DFT results

Formula, Space group, System, Functional, Result, lab value
In3Pd2Pt, P-3m1, -, DFT-r2SCAN, lowest optical phonon at the zone centre (negative if imaginary) 44.37 cm⁻¹, -
Ag2Nb, P6/mmm, at 12 GPa, DFT-PBEsol, density of states within about 0.2 eV of the Fermi level 0.288 states/eV per atom; mean Fermi velocity 5.623 10⁵ m/s, -
Al4P3Sb, P3m1, -, PBE0-1/3, theoretical smallest direct gap 2.257 eV, -
C3Nb2Ta3Ti, P3m1, -, DFT-HSE06, theoretical band gap 0.00 eV, -
AlGeW4, I422, -, PET-OMAD-S (machine-learned potential), elastic constant C44 135.8 GPa; Poisson's ratio (Hill average) 0.307; longitudinal speed of sound in a polycrystal 5.083 km/s; transverse speed of sound in a polycrystal 2.684 km/s; elastic Debye temperature 362.1 K, -
K2CaCdSb2, P-4m2, -, DFT-PBEsol, lowest optical phonon at the zone centre (negative if imaginary) 71.00 cm⁻¹, -
2H-NbSe2, P63/mmc, -, rVV10, volume 23.0 Å³ per atom, volume 21.44 Å³/atom (diffraction)
TaCu2Al, P4/mmm, -, DFT-PBEsol, resistivity at 300 K 30.0 μΩ cm, -
CaPt3Y2, P4/mmm, -, revTPSS, density of states within about 0.4 eV of the Fermi level 0.468 states/eV per atom, -
La5O9Y, P3m1, -, r²SCAN+rVV10, volume 15.8 Å³ per atom, -
WRu2Zn, Fm-3m, at 5 GPa, DFT-r2SCAN, lowest optical phonon at the zone centre (negative if imaginary) 147.6 cm⁻¹, -
Be4CdS8Zn3, P3m1, -, PBEsol+D3(BJ), theoretical band gap 2.06 eV, -